Compound & Space group & System & Functional & Remark & Result & measured \\
\hline
orthorhombic CoAg & Cmmm & constrained to the CoCu lattice & PBEsol & - & ⟨dNN⟩ 2.397 Å; average nearest-neighbor distance at the 12-coordinate Ag site 2.503 Å & - \\
cubic LiAg₂Sn & Fm-3m & constrained to the LiPd₂Sn lattice & LDA & - & mean density of states in a window of roughly ±0.2 eV centred on EF 0.196 states/eV per atom; mean Fermi velocity ⟨vF⟩ 13.59 10⁵ m/s & - \\
B2 CsAu & - & - & PBE & - & harmonic mean of the directional hole effective masses 0.225 m0 & - \\
hexagonal WS₂ & P6₃/mmc & external pressure of 3 GPa & PBE & - & calculated band gap Eg 0.69 eV & WS2 (layered van der Waals crystal, P63/mmc): band gap = 1.4 eV (300 K, ionic liquid-gated ambipolar transistor transfer curves) \\
orthorhombic SrNiOTe & Cmcm & - & PBE+U & - & mean density of states in a window of roughly ±0.2 eV centred on EF 0.295 states/eV per atom & - \\
Ru4GeSi3 & R3 & - & PET-OMat-S (machine-learned potential) & - & C44 74.43 GPa & - \\
monoclinic RbKH₄N₂ & Pm & - & LDA & - & ΔEf -0.54 eV per atom & - \\
LiBr & Fm-3m & on the lattice of LiCl & PBE & - & Debye temperature (elastic) 364.9 K & unstrained LiBr (NaCl structure, Fm-3m): Debye temperature = 274 K (0 K, from elastic constants, low-temperature limit) \\
GaNbTe2 & P-3m1 & - & PET-OMAD-S (machine-learned potential) & - & K0 42 GPa & - \\
orthorhombic HfPtSi₂ & Pmn2₁ & - & rVV10 & - & volume 15.9 Å³ per atom & - \\
monoclinic Hf₃Nb₄C₃N₄ & Cm & uniaxial [010] strain of -1% & PBEsol & - & calculated band gap Eg 0.00 eV & - \\
rhombohedral Ag₅AsBr₂ & R-3m & external pressure of 0.5 GPa & PBEsol & - & unit cell dimension a 4.328 Å; length of lattice vector c 32.54 Å; mass density 7.308 g/cm³; ⟨dNN⟩ 2.690 Å; shortest bond length from Br to its first coordination sphere 2.882 Å; distance from bromine to the furthest atom in its first coordination sphere 3.192 Å & - \\
tetragonal Ca₅Ni₂Zn & I4/mcm & - & PBE & - & ΔEf -0.16 eV per atom & - \\
YLuTa2O8 & P2 & -2.4% biaxial strain in the (010) plane & r2SCAN & - & unit cell dimension a 4.972 Å; cell parameter along the b axis 5.582 Å; length of lattice vector c 5.154 Å; mass density 8.802 g/cm³; ⟨dNN⟩ 1.958 Å; shortest bond length from Ta to its first coordination sphere 1.865 Å & - \\
Zn4S2SeTe & P3m1 & - & PBEsol & - & volume 22.1 Å³ per atom & - \\
orthorhombic Fe₃CoPt₃Ni₅ & Pmmm & - & PBE & - & net magnetic moment μ 1.25 μ_B/atom & - \\
orthorhombic LiMn₂F₅ & Cmcm & - & PBE+U & - & net magnetic moment μ 0.00 μ_B/atom & - \\
tetragonal Sn₃C₂Ge & I-4m2 & - & PBEsol & doubtful & mean density of states in a window of roughly ±0.2 eV centred on EF 0.084 states/eV per atom & - \\
monoclinic In₅GaP₂As₄ & Cm & - & TPSS & - & calculated band gap Eg 0.00 eV & - \\
LuYAl2O6 & I-42m & - & SevenNet-l3i5 (machine-learned potential) & without LO-TO splitting & highest Γ-point phonon frequency 757 cm⁻¹ & - \\
hexagonal BN & - & +2.25% shear, axes [11-20] and [1-100] & GFN1-xTB (tight binding) & - & energy difference ΔE with respect to the unstrained lattice 4.374 meV atom⁻¹; shear stress τ 6.789 GPa & - \\
pyrite-type MgTe₂ & Pa-3 & - & r2SCAN & - & conduction-band effective mass 0.51 m0 & - \\
rhombohedral Na₂MgMn₃O₈ & R-3m & - & LDA+U & - & harmonic mean of the directional hole effective masses 3.063 m0; highest spin magnetic moment among all atomic sites 3.123 μB & - \\
marcasite-type FeSe₂ & - & - & PBEsol & - & ΔEf -0.47 eV per atom & formation enthalpy = -109 kJ/mol (give or take 0.052, at 298 K) \\
rock-salt LiCl & Fm-3m & - & PBE & - & K0 32 GPa & bulk modulus = 35.4 GPa (4.2 K) \\
cubic CsKO & F-43m & +1.6% biaxial strain in (111), no Poisson relaxation & LDA & - & calculated min. direct gap 2.439 eV & - \\
trigonal CsRbSnF₆ & P-3m1 & P-3m1 chemical order, 0% hetero-pairs & PBEsol & - & mass density 4.631 g/cm³; ⟨dNN⟩ 2.218 Å; unit cell dimension a 6.166 Å; length of lattice vector c 9.823 Å & - \\
MnSbO4 & C2221 & - & PBE+U & - & highest spin magnetic moment among all atomic sites 3.930 μB & - \\
Sr2ZrTiO6 & Amm2 & started as Amm2 & r2SCAN & - & G_Hill 71.97 GPa; Hill-averaged Young's modulus 184.9 GPa; Poisson's ratio (Voigt–Reuss–Hill average) 0.284; polycrystalline P-wave velocity 6.832 km s⁻¹; transverse sound velocity vt of the polycrystalline aggregate 3.750 km s⁻¹ & - \\
orthorhombic Y₂GaSn₂Sb & Amm2 & - & PET-OMAD-S (machine-learned potential) & - & K0 64 GPa & - \\
hexagonal Mg₁₄AgSb & P-6m2 & +2% axial strain along [0001] at fixed cross-section & r2SCAN & - & mean density of states in a window of roughly ±0.4 eV centred on EF 0.351 states/eV per atom; energy difference ΔE with respect to the unstrained lattice 2.265 meV atom⁻¹; applied uniaxial stress (σ > 0 for tension) 1.677 GPa & - \\
tetragonal BaPbZr₂O₆ & P4/mmm & uniaxial [110] strain of -3% & revPBE & - & conduction-band effective mass 0.50 m0 & - \\